monoclinic ordered PtSe₁.₇₅Te₀.₂₅ [Cm] | r²SCAN+rVV10 (remark: doubtful: it relaxed to a cell whose proportions differ from the given one's by over 8%) | volume 21.6 Å³ per atom
monoclinic IrPtSi₂ [P2₁/m] | DFT-PBE | volume 14.9 Å³ per atom
orthorhombic TiO₂ [Pnma] | revPBE | volume 17.1 Å³ per atom [measured: TiO2 (P42/mnm): volume = 10.41 Å³/atom (diffraction)]
monoclinic ordered Sn₀.₅SiGe₁.₅N₄ [Pm] | DFT-PBEsol | volume 12.2 Å³ per atom